MgO$_{5}$Zn$_{4}$ (Immm, #71); DFT (r2SCAN); theoretical smallest direct gap: 1.982 eV; vs measured: Zn0.8Mg0.2O (alloy, Fm-3m): smallest direct gap = 4.73 eV (film, abstract says band gap)
C$_{16}$H$_{12}$N$_{8}$O$_{2}$ (P$\bar{1}$, #2); optB86b-vdW; theoretical smallest direct gap: 2.039 eV
Al$_{2}$Ga$_{3}$InN$_{6}$ (C222, #21), (001) in-plane biaxial strain of -3%; evGW0@PBEsol; theoretical smallest direct gap: 3.096 eV
C$_{9}$H$_{3}$I$_{2}$NO$_{2}$S (C2/c, #15); HSE06+D3(BJ); theoretical smallest direct gap: 3.607 eV; hole effective mass (harmonic mean over directions): 3.345 mₑ